Calculated properties

HSE06 predicts that trigonal AgRb2SbI6 (P-3) has a theoretical minimum direct energy gap of 2.93 eV.
HSE06 gives tetragonal ThBa2S6 (I41/amd) a theoretical minimum direct energy gap of 1.97 eV. In experiments on ThBa2S6 (P42/nmc), the band gap is 2.46 eV (optical measurement).
HSE06 gives Cs3KCl4 (P4/mmm) a theoretical minimum direct energy gap of 5.85 eV.
HSE06 predicts that tetragonal Ga2CuAsTe2 (I-4m2) has a theoretical minimum direct energy gap of 0.86 eV, a density ρ of 5.68 g/cm^3 and a decomposition energy (negative if stable) of 18 meV/atom.
HSE06 gives monoclinic SnTlF3 (Pc) a theoretical minimum direct energy gap of 3.90 eV.
HSE06 gives monoclinic ordered NaGe0.5Si0.5 (C2/c) a theoretical minimum direct energy gap of 1.47 eV.
HSE06 gives orthorhombic Cm3BO6 (Cmc21) a theoretical minimum direct energy gap of 4.81 eV.
HSE06 predicts that tetragonal Al4ZnCuSb5 (I-4) has a theoretical minimum direct energy gap of 1.49 eV.
r2SCAN+rVV10 predicts that monoclinic Sn2InKS6 (C2/m) has a theoretical minimum direct energy gap of 2.13 eV.
HSE06 predicts that rhombohedral PbAgTlTe2 (R-3m) has a theoretical minimum direct energy gap of 1.12 eV.
HSE06 predicts that rhombohedral MgCO3 (R32) has a theoretical minimum direct energy gap of 7.27 eV and a density ρ of 2.88 g/cm^3. When MgCO3 (R-3c) is measured, the density is 2958 kg/m³, or 2.958 g/cm³ (293 K).
HSE06 gives Tl2MgF4 (I4/mmm) a theoretical minimum direct energy gap of 4.70 eV.
HSEsol gives NaBeP (P4/nmm) a theoretical minimum direct energy gap of 2.23 eV, a density ρ of 2.26 g/cm^3 and a decomposition energy (negative if stable) of -98 meV/atom.
HSE06 predicts that K2Na2PdH4 (Cmcm) has a theoretical minimum direct energy gap of 1.68 eV.
HSE06 gives hexagonal LuCsO2 (P63/mmc) a theoretical minimum direct energy gap of 4.44 eV.
HSE06 gives orthorhombic BiSrO2Br (Cmcm) a theoretical minimum direct energy gap of 4.56 eV and a theoretical E_g^SOC of 4.07 eV.
HSE06 gives orthorhombic BiZn2BaSb (Pnma) a theoretical minimum direct energy gap of 0.23 eV.
HSE06 predicts that triclinic MoAlO4 (P-1) has a theoretical minimum direct energy gap of 1.81 eV.
HSE06 predicts that tetragonal NbPmBa2O6 (I4/m) (remark: 4f levels left out) has a theoretical minimum direct energy gap of 4.70 eV.
PBE0 predicts that PbFCl-type BaIF has a theoretical minimum direct energy gap of 5.74 eV, a theoretical E_g^SOC of 5.37 eV, a density ρ of 5.30 g/cm^3 and a decomposition energy (negative if stable) of -42 meV/atom. In experiments on BaIF (P4/nmm), the density is 5.45 g/cm³ (Eu-doped).
HSE06 gives orthorhombic Pt2HgCs2Se4 (Fmmm) a theoretical minimum direct energy gap of 1.63 eV.
r²SCAN gives rhombohedral IrLi8O6 (R-3) a theoretical minimum direct energy gap of 0.31 eV.
PBE gives tetragonal VTa2O6 (P42/mnm) a theoretical minimum direct energy gap of 0.26 eV.
HSE06 gives BeV2O6 (C2) a theoretical minimum direct energy gap of 4.05 eV.
PBE predicts that cubic TaInF6 (Fm-3m) has a theoretical minimum direct energy gap of 4.07 eV.
r2SCAN0 gives trigonal Y2CaNaF9 (P-3) a theoretical minimum direct energy gap of 11.59 eV, a density ρ of 4.26 g/cm^3 and a decomposition energy (negative if stable) of 0 meV/atom.
HSE06 predicts that monoclinic Mn2Ba2As2O (C2/m) has a theoretical minimum direct energy gap of 1.62 eV.
HSE06 predicts that orthorhombic Li2OHCl (Pmma) has a theoretical minimum direct energy gap of 7.04 eV.
r2SCAN+U gives monoclinic FeCoK2O4 (Pc) a theoretical minimum direct energy gap of 1.49 eV.
r2SCAN+U+rVV10 gives tetragonal ZrCrF6 (I4/mmm) a theoretical minimum direct energy gap of 1.82 eV.
HSE06 predicts that orthorhombic Hg3Na2S4 (Ibam) has a theoretical minimum direct energy gap of 2.23 eV.
HSE06 predicts that SbAsS3 (Pnn2) has a theoretical minimum direct energy gap of 2.43 eV.